## CaInSn (space group P63/mmc)
DFT (LDA) results
remark: doubtful
near-Fermi-level density of states (DOS, window half-width ≈ 0.2 eV): 0.360 states/eV per atom

## hexagonal Pd2Si (space group P63/mmc)
optB86b-vdW results
near-Fermi-level density of states (DOS, window half-width ≈ 0.2 eV): 0.454 states/eV per atom

## orthorhombic TiPtGe2 (space group Pmc21), +3% uniaxial strain along [010]
DFT (r2SCAN) results
near-Fermi-level density of states (DOS, window half-width ≈ 0.2 eV): 0.625 states/eV per atom

## TiMnCo4 (space group F-43m), +1.5% biaxial strain in the (001) plane
DFT (r2SCAN) results
remark: doubtful
near-Fermi-level density of states (DOS, window half-width ≈ 0.2 eV): 0.891 states/eV per atom
spin polarization near the Fermi level: -55.16 %
maximum local spin moment: 3.551 Bohr magnetons

## PtNi (space group R-3m)
LDA+SOC results
near-Fermi-level density of states (DOS, window half-width ≈ 0.2 eV): 1.643 states/eV per atom
maximum local spin moment: 0.683 Bohr magnetons
largest orbital moment magnitude on any atom: 0.047 Bohr magnetons
expt.: Ni0.5Pt0.5 (alloy, Fm-3m): ordered moment 0.28 μB (for Ni, magnetic diffuse neutron scattering)

## tetragonal Ti2WP2 (space group P4/mbm)
rev-vdW-DF2 results
near-Fermi-level density of states (DOS, window half-width ≈ 0.2 eV): 0.552 states/eV per atom

## orthorhombic ZrTaNb6 (space group Amm2)
hybrid DFT (HSE06) results
near-Fermi-level density of states (DOS, window half-width ≈ 0.2 eV): 1.103 states/eV per atom

## tetragonal Ta4Pt5Pd (space group P4/mmm), +4.5% uniaxial strain along [100]
r2SCAN+rVV10 results
near-Fermi-level density of states (DOS, window half-width ≈ 0.2 eV): 0.696 states/eV per atom
σ_uniaxial (tensile > 0): 10.05 GPa

## tetragonal ordered Cu4Sn0.5Ge0.5 (space group P422), -0.5% uniaxial strain along [110]
PBEsol+SOC results
near-Fermi-level density of states (DOS, window half-width ≈ 0.2 eV): 0.280 states/eV per atom
ΔE vs. the undeformed cell: 0.122 meV per atom
σ_uniaxial (tensile > 0): -0.605 GPa

## rhombohedral FeCo4Ni2 (space group R3m), -1.5% biaxial strain in the (0001) plane, other dimensions held
DFT-PBEsol results
near-Fermi-level density of states (DOS, window half-width ≈ 0.2 eV): 1.133 states/eV per atom
spin polarization near the Fermi level: -49.84 %
maximum local spin moment: 2.068 Bohr magnetons
ΔE vs. the undeformed cell: 8.869 meV per atom
mean in-plane normal stress in the tension-positive convention: -9.034 GPa

## cubic PuIn2 (space group Fd-3m)
rMS-RPBEl results
remark: doubtful: the average over energy may be far from the value at the Fermi level itself, and can even change the other way
near-Fermi-level density of states (DOS, window half-width ≈ 0.2 eV): 2.558 states/eV per atom

## tetragonal LaRhIn4Si2 (space group P4/mmm)
DFT-PBEsol results
near-Fermi-level density of states (DOS, window half-width ≈ 0.2 eV): 0.320 states/eV per atom
Voigt–Reuss–Hill shear modulus: 29.15 GPa
E_Hill: 78.49 GPa
elastic tensor component C11: 112.9 GPa
elastic tensor component C12: 71.65 GPa
elastic tensor component C13: 67.38 GPa